First-principles data

At the DFT-HSE06 level, orthorhombic Rb2PdF3Br (Amm2, No. 38) shows a computed band-gap energy of 3.2 eV.
At the WC level, cubic Cs2Te (Fm-3m, No. 225) shows a computed band-gap energy of 2.1 eV. Experiment gives Cs2Te (Pnma) a band gap of 3.3 eV.
At the DFT-HSE06 level, tetragonal CaRuSn (P4/nmm, No. 129) shows a computed band-gap energy of 0.0 eV.
At the AM05 level, L11 PtAg shows a computed band-gap energy of 0.0 eV.
At the DFT-HSE06 level, tetragonal ordered ScTa0.5Nb0.5Ge (P-4m2, No. 115) shows a computed band-gap energy of 0.0 eV.
According to DFT-HSE06, monoclinic ordered Ba0.5Sr1.5MgSb0.5As1.5 (Cm, No. 8) has a computed band-gap energy of 1.4 eV.
According to DFT-r2SCAN, Al8P4As3Sb (P3m1) has a computed band-gap energy of 0.7 eV.
According to DFT-HSE06, 3R-ScCuO2 (-2.4% [1-100] uniaxial strain, lateral dimensions fixed) has a computed band-gap energy of 3.5 eV. In the lab, unstrained ScCuO2 (3-layer polytype, R-3m) shows an optical gap of 3.88 eV (powder, UV-vis absorption spectra).